{"compound": "monoclinic ordered HfGe0.5Si1.5", "space_group": "C2", "method": "LDA", "formation energy from the elements [eV/atom]": -0.58}
{"compound": "orthorhombic AlB3N2P2", "space_group": "Amm2", "method": "GFN1-xTB (tight binding)", "remark": "doubtful: it relaxed to a cell whose proportions differ from the given one's by over 8%", "harmonic mean of the directional hole effective masses [m0]": 0.263}
{"compound": "Ca2WTeO8", "space_group": "I-4", "method": "r²SCAN", "effective mass of electrons [m0]": 1.17}
{"compound": "monoclinic CsRbGeBr3I3", "space_group": "C2", "method": "GGA-PBEsol", "D_calc [g/cm^3]": 4.597, "average distance from each atom to its closest neighbor [Å]": 2.866, "unit-cell edge length a [Å]": 10.78, "lattice constant b [Å]": 11.09, "c-axis lattice parameter [Å]": 7.691, "lattice parameter β (conventional cell) [°]": 134.2}
{"compound": "Al2Si2O7", "space_group": "C2/c", "method": "GGA-PBEsol", "cell volume per atom [Å³/atom]": 10.6}
{"compound": "tetragonal SiZr2NbO8", "space_group": "P-4m2", "method": "MACE-MPA-0 (machine-learned potential)", "cell volume per atom [Å³/atom]": 10.9}
{"compound": "Ca3Cu2O4Cl2", "space_group": "I4/mmm", "system": "-0.5% biaxial strain in the (001) plane", "method": "GGA-PBE", "cell volume per atom [Å³/atom]": 15.0}
{"compound": "monoclinic Ti2WSi2Ge4", "space_group": "C2", "system": "+2.4% [010] uniaxial strain", "method": "r²SCAN", "unit-cell edge length a [Å]": 4.806, "lattice constant b [Å]": 8.575, "c-axis lattice parameter [Å]": 6.605, "D_calc [g/cm^3]": 7.642, "average distance from each atom to its closest neighbor [Å]": 2.596, "min. W–1NN distance [Å]": 2.597}
{"compound": "hexagonal MoB2", "space_group": "P63/mmc", "system": "(11-20)-plane biaxial strain: +3%", "method": "GGA-PBE", "electronic DOS in a window of about ±0.2 eV centered on the Fermi energy [states/eV per atom]": 0.218, "E_strain [meV/atom]": 35.04, "avg. in-plane stress (+ = tension) [GPa]": 19.12}
{"compound": "NbTiSi4", "space_group": "F222", "system": "at 2.5 GPa", "method": "GGA-PBE", "electronic DOS in a window of about ±0.2 eV centered on the Fermi energy [states/eV per atom]": 0.257}
{"compound": "orthorhombic FeNi3", "space_group": "Cmmm", "system": "at the lattice parameters of PdNi3", "method": "PW91", "electronic DOS in a window of about ±0.2 eV centered on the Fermi energy [states/eV per atom]": 1.121, "average Fermi velocity [10⁵ m/s]": 2.712, "spin polarization P close to the Fermi level [%]": -72.08, "largest local spin magnetic moment μ_spin [μ_B]": 2.838, "expt.": "unstrained FeNi3 (Pm-3m): ordered moment 2.97 μB (for Fe, neutron diffraction)"}
{"compound": "LaAgW2O8", "space_group": "C2/m", "system": "-2% biaxial strain in the (001) plane", "method": "GGA-PBEsol", "calculated band gap [eV]": 2.68}